| formula | symmetry | case | functional | average volume per atom [Å³ per atom] | observed |
|---|---|---|---|---|---|
| rock-salt indium antimonide | - | biaxially strained by +0.5% in the (001) plane | SevenNet-l3i5 (machine-learned potential) | 29 | unstrained InSb (F-43m): volume 33.85 Å³/atom (diffraction) |
| Mg3N2O8 | P21/c, no. 14 | - | PET-OMAD-S (machine-learned potential) | 11 | - |